{"formula": "LaPt2ScZn", "sg": "I-4m2, No. 119", "case": "under biaxial strain of +3% in the (001) plane", "xc": "r²SCAN", "remark": "without LO-TO splitting", "highest Γ-point phonon frequency [cm⁻¹]": 244}
{"formula": "BaO3Pb", "sg": "R3m, No. 160", "xc": "SevenNet-0 (machine-learned potential)", "remark": "without LO-TO splitting", "highest Γ-point phonon frequency [cm⁻¹]": 488}
{"formula": "α-cristobalite SiO2", "sg": "P41212", "case": "+1% biaxial strain in the (001) plane", "xc": "r²SCAN", "remark": "without LO-TO splitting", "highest Γ-point phonon frequency [cm⁻¹]": 1207, "lab value": "unstrained SiO2 (P41212): highest zone-centre phonon = 1196 cm⁻¹ (powder, infrared spectroscopy)"}
{"formula": "MoRuV2", "sg": "P4/mmm, No. 123", "xc": "LDA", "remark": "without LO-TO splitting", "highest Γ-point phonon frequency [cm⁻¹]": 305}
{"formula": "ordered Sr0.25Ca0.75S", "sg": "P4/mmm, No. 123", "xc": "HSE", "remark": "without LO-TO splitting", "highest Γ-point phonon frequency [cm⁻¹]": 290}
{"formula": "RbMgH2F", "sg": "P4/mmm", "case": "+2.25% uniaxial strain along [110], other dimensions held", "xc": "PBEsol+D4", "remark": "without LO-TO splitting", "highest Γ-point phonon frequency [cm⁻¹]": 1071}
{"formula": "CaF6Mn", "sg": "R-3, No. 148", "xc": "HISS", "remark": "without LO-TO splitting", "highest Γ-point phonon frequency [cm⁻¹]": 677}
{"formula": "Co2GeTi", "sg": "Fm-3m, No. 225", "case": "under biaxial strain of +2% in the (110) plane", "xc": "GGA-PBEsol", "remark": "without LO-TO splitting", "highest Γ-point phonon frequency [cm⁻¹]": 256}
{"formula": "NbTiZn2", "sg": "P4/mmm, No. 123", "xc": "GGA-PBEsol", "remark": "without LO-TO splitting", "highest Γ-point phonon frequency [cm⁻¹]": 291}
{"formula": "ReB2-type B2Ru", "sg": "P6_3/mmc, No. 194", "case": "-1% [0001] uniaxial strain", "xc": "PET-OMAD-S (machine-learned potential)", "remark": "without LO-TO splitting", "highest Γ-point phonon frequency [cm⁻¹]": 721}
{"formula": "NiAs-type NbS", "sg": "P6_3/mmc, No. 194", "case": "-1% [1-100] uniaxial strain", "xc": "MACE-MPA-0 (machine-learned potential)", "remark": "without LO-TO splitting", "highest Γ-point phonon frequency [cm⁻¹]": 383}
{"formula": "Co3Cs2KSe6", "sg": "C2/m, No. 12", "xc": "MACE-MPA-0 (machine-learned potential)", "remark": "without LO-TO splitting", "highest Γ-point phonon frequency [cm⁻¹]": 236}